First-principles data

Formula & Space group & System & Method & Result & observed \\
\hline
GaBNP & Pm & on the lattice of AlBNP & DFT-PBE & electronic density of states near the Fermi level (within about 0.2 eV) 0.092 states/eV per atom & - \\
FeO (iron(II) oxide) & Fm$\bar{3}$m & +4.5% uniaxial strain along [111] & DFT-PBE & electronic density of states near the Fermi level (within about 0.2 eV) 0.639 states/eV per atom; average band velocity magnitude at E$_{F}$ 2.954 10⁵ m/s; electron spin polarization in an energy window around E$_{F}$ -98.20 %; maximum spin magnetic moment on a single atom 3.443 μ_B; strain energy E$_{s}$ 5.847 meV per atom; uniaxial stress (+ tensile, − compressive) 4.021 GPa & FeO (Fm-3m): ordered moment = 4.03 μB (for Fe, for the composition Fe₀.₉₉O, at 8 K, by neutron diffraction, on a powder) \\
MoTa$_{3}$Se$_{8}$ & - & two-dimensional structure & DFT-PBEsol & electronic density of states near the Fermi level (within about 0.2 eV) 0.227 states/eV per atom & - \\
ordered SnSe$_{1.5}$Te$_{0.5}$ & - & two-dimensional structure, on the lattice of W2Se3Te & DFT-PBE & electronic density of states near the Fermi level (within about 0.2 eV) 0.353 states/eV per atom & - \\